First-principles data

r²SCAN predicts that the (100) surface of SrTaO3 [Pnma] has a surface energy of 1.31 J/m².
r²SCAN+U gives Sr<sub>6</sub>Ti<sub>5</sub>O<sub>14</sub>(O<sub>2</sub>)<sub>2</sub> [P2<sub>1</sub>/c, monoclinic] a formation energy of -3.18 eV per atom.
r²SCAN+rVV10 predicts that Cs<sub>2</sub>S [I4/mcm, tetragonal] has a density of 3.97 g/cm³, an energy above competing phases of 163 meV/atom and a cohesive energy of 2.66 eV/atom. When Cs2S (Pnma) is measured, the density is 4.19 g/cm³ (direct density measurement) and the cohesive energy is 2.74 eV per atom (heats of formation).
r²SCAN predicts that SrNi4B [P6/mmm] has a bulk modulus of 137 GPa.
the study of a defect (r²SCAN+rVV10, against HSE06's band edges) predicts that a hydrogen interstitial in ottemannite Sn<sub>2</sub>S<sub>3</sub> [Pnma, orthorhombic] has a defect's formation energy in mid-gap, under the growth that favours it of 1.07 eV.
r²SCAN gives CsCl-type CoSi [Pm-3m, cubic] a density of 6.85 g/cm³, an energy above competing phases of 154 meV/atom, a cohesive energy of 5.02 eV/atom and a states at Fermi level of 0.29 per eV per atom. Experiment gives CoSi (FeSi type, P213) a density of 6.571 g/cm³ (X-ray).
HSE06 with spin-orbit coupling where it matters, over all directions gives Li<sub>2</sub>GdScNb<sub>20</sub>O<sub>32</sub> [P1, triclinic] (carriers: electrons) (remark: without spin-orbit coupling) an electron effective mass of 5.67 electron masses.
r²SCAN+rVV10 gives Zn<sub>5</sub>O<sub>2</sub>(PO<sub>4</sub>)<sub>2</sub>(100) surface [I-42d, tetragonal] a surface energy of 1.37 J/m².
r²SCAN gives Pd<sub>5</sub>RhTe<sub>4</sub> [P1, triclinic] a calculated band gap of 0.00 eV.
r²SCAN+U gives Ni<sub>2</sub>MoO<sub>6</sub> [P-31m, trigonal] a largest atomic moment of 1.64 μB, a magnetisation of 0.00 T and a lead of parallel spins over the best other order of -15 meV per magnetic atom.
r²SCAN+D4 predicts that LaSbTe [P4/nmm] has a formation energy of -1.49 eV per atom.
r²SCAN gives NaLa<sub>2</sub>Y<sub>11</sub>N<sub>13</sub> [P4/mmm, tetragonal] a magnetic moment of 0.00 μB per atom.
r²SCAN gives KGa3O5 [P212121] a density of 4.17 g/cm³, an energy above competing phases of 27 meV/atom and a cohesive energy of 4.67 eV/atom.
r²SCAN predicts that Sc<sub>7</sub>B<sub>2</sub>N<sub>5</sub>H<sub>2</sub> [P3m1, trigonal] has a mean surface energy of the equilibrium shape of 1.15 J/m², a share of the equilibrium shape on its main form of face of 52 %, a flatness of the equilibrium shape of 2.39, an elongation of the equilibrium shape of 1, a sphericity of the equilibrium shape of 0.75 and a formation energy of a 5 nm particle of -1.497 eV per atom.
r²SCAN predicts that Al<sub>2</sub>SiO<sub>2</sub>N<sub>2</sub>(100) surface [P4<sub>1</sub>22, tetragonal] has a surface energy of 1.73 J/m².
HSE predicts that TlAsS<sub>2</sub> [R-3, rhombohedral] has a magnetic moment of 0.00 μB per atom.
r²SCAN gives NbSbO<sub>5</sub> [Cc, monoclinic] a density of 5.93 g/cm³ and a cohesive energy of 5.48 eV/atom.
r²SCAN gives AgNb<sub>3</sub>Se<sub>6</sub> [Cmc2<sub>1</sub>, orthorhombic] (remark: the magnetic order is undecided) a magnetic moment of 0.00 μB per atom.
r²SCAN predicts that Dy<sub>15</sub>AsO<sub>24</sub> [R3, rhombohedral] has a formation energy of -3.71 eV per atom.
the study of doping limits (r²SCAN, against HSE06's band edges) predicts that Ag<sub>2</sub>CuTaS<sub>4</sub> [P-42m, tetragonal] has a p-type doping limit above the valence-band top of -0.08 eV and a n-type doping limit below the conduction-band bottom of 1.13 eV.
r²SCAN predicts that the (10-12) surface of Ca2PtSi3 [P6/mmm] has a surface energy of 1.28 J/m².
r²SCAN gives GaBO<sub>3</sub> [C2/c, monoclinic] a bulk modulus of 56 GPa.
r²SCAN+U predicts that beta′-MoO3 [P21/c] has a formation energy of -1.90 eV per atom. Experiment gives MoO3 (Pnma) a formation enthalpy of -745.3 kJ/mol (298 K, Kubaschewski thermochemical tables).
r²SCAN gives Mn<sub>3</sub>SnC(310) surface [Pm-3m, cubic] a surface energy of 1.47 J/m².
r²SCAN predicts that TaPt<sub>7</sub>(100) surface [P4/mmm, tetragonal] has a surface energy of 1.88 J/m².
HSE gives ilmenite-type MgMnO<sub>3</sub> a formation energy of -2.17 eV per atom.
r²SCAN gives Sc<sub>2</sub>AgZn [P4/mmm, tetragonal] a volume of 19.2 Å³ per atom.
r²SCAN gives the (13-2) surface of Mo2N3 [Cm] a surface energy of 2.13 J/m².
r²SCAN predicts that CdGa<sub>35</sub>N<sub>36</sub> [P3m1, trigonal] has a bulk modulus of 193 GPa.
r²SCAN predicts that a neutral Cu vacancy in Cu2OCl2 [Fddd] (Cu-rich) has a formation energy of 2.52 eV.
r²SCAN gives Ta<sub>5</sub>C<sub>3</sub>N<sub>3</sub> [C2/m, monoclinic] a magnetic moment of 0.00 μB per atom.
HSE06+D3 predicts that (C<sub>3</sub>AsN<sub>3</sub>BrF<sub>7</sub>)(C<sub>3</sub>AsN<sub>3</sub>F<sub>8</sub>)<sub>3</sub> [P1, triclinic] has a calculated least direct gap of 5.19 eV, a calculated band gap with spin-orbit coupling of 5.09 eV, a density of 2.55 g/cm³ and an energy above competing phases of 144 meV/atom.